Computed values

| Formula | Space group | Method | Result | lab value |
|---|---|---|---|---|
| TlNi$_3$AlO$_8$ | R$\bar{3}$m | r2SCAN meta-GGA | net spin moment 0.00 Bohr magnetons per atom | - |
| Li$_4$ScOsO$_6$ | C2/m | r2SCAN meta-GGA | theoretical density 5.42 g/cm3; cohesive energy E$_c$ 5.25 eV/atom | - |
| Rb2Tl(BF4)3 | Imm2 | DFT (PBE) | theoretical density 3.22 g/cm3; energy relative to the most stable decomposition products 26 meV/atom; cohesive energy E$_c$ 4.89 eV/atom | - |
| LiYF$_4$ | P4/nbm | r2SCAN0 | calculated lowest direct bandgap 11.01 eV; theoretical density 4.12 g/cm3; energy relative to the most stable decomposition products 18 meV/atom | LiYF4 (scheelite, I41/a): band gap = 10.3 eV (single crystal), density = 3.99 g/cm³ (300 K) |
| Rb$_2$CoGaS$_4$ | C2 | r2SCAN meta-GGA | calculated lowest direct bandgap 0.58 eV | - |
| PbOs2O6 | Pnma | r2SCAN meta-GGA | volume per atom 12.7 Å³ per atom | - |
| Cs$_2$HgGeTe$_4$ | I$\bar{4}$2m | r2SCAN+rVV10 | volume per atom 37.8 Å³ per atom | - |
| Tl$_2$CdPdF$_6$ | Fm$\bar{3}$m | r2SCAN meta-GGA | formation energy from the elements -1.95 eV/atom | - |
| Re$_3$SiAs$_6$ | Fmm2 | r2SCAN+rVV10 | calculated lowest direct bandgap 1.29 eV | - |
| CsCl-type VFe | - | DFT (PBE) | net spin moment 0.40 Bohr magnetons per atom | saturation moment per atom = 0.41 μB (saturation magnetisation) |
| CuV2O4 | C2/m | r2SCAN meta-GGA | net spin moment 0.43 Bohr magnetons per atom | - |
| Ca2IrH5 | I4mm | r2SCAN meta-GGA | volume per atom 11.8 Å³ per atom | - |
| CsMgCl$_3$ | P6$_3$/mmc | the RPA on formation and cohesion (on PBEsol's orbitals) | RPA atomization energy per atom 3.31 eV/atom; random-phase-approximation (RPA) formation energy -2.28 eV/atom | - |
| TlBiO$_2$ | Pmc2$_1$ | r2SCAN+rVV10 | net spin moment 0.00 Bohr magnetons per atom | - |
| Na$_7$NbSiSe$_8$ | P2$_1$ | r2SCAN meta-GGA | volume per atom 26.2 Å³ per atom | - |
| Li$_2$PdP | P6$_3$/mmc | r2SCAN meta-GGA | net spin moment 0.00 Bohr magnetons per atom | - |
| ordered K$_3$Sb$_{3.5}$As$_{3.5}$ | P3 | DFT (PBE) | volume per atom 41.7 Å³ per atom | - |
| Mn$_3$Se$_2$S | Cmcm | r2SCAN meta-GGA | theoretical density 5.21 g/cm3; energy relative to the most stable decomposition products 27 meV/atom; cohesive energy E$_c$ 3.92 eV/atom | - |
| RbNa2CuSe2 | I4/mmm | r2SCAN+rVV10 | volume per atom 29.6 Å³ per atom | - |
| NaMnO$_2$ | I4$_1$/amd | HSE06 hybrid DFT | formation energy from the elements -1.86 eV/atom | - |
| SrNiO$_3$ | I4/mcm | r2SCAN meta-GGA | theoretical density 5.88 g/cm3; energy relative to the most stable decomposition products 202 meV/atom; cohesive energy E$_c$ 4.74 eV/atom; DOS(E$_F$) 0.51 per eV per atom | - |
| TlRa$_2$PaO$_6$ | P6$_3$mc | HSE06 hybrid DFT | calculated lowest direct bandgap 3.92 eV | - |
| LaPtSn | P6$_3$mc | r2SCAN meta-GGA | formation energy from the elements -1.07 eV/atom | - |
| SmRu | Pm$\bar{3}$m | DFT (PBE) | formation energy from the elements -0.12 eV/atom | - |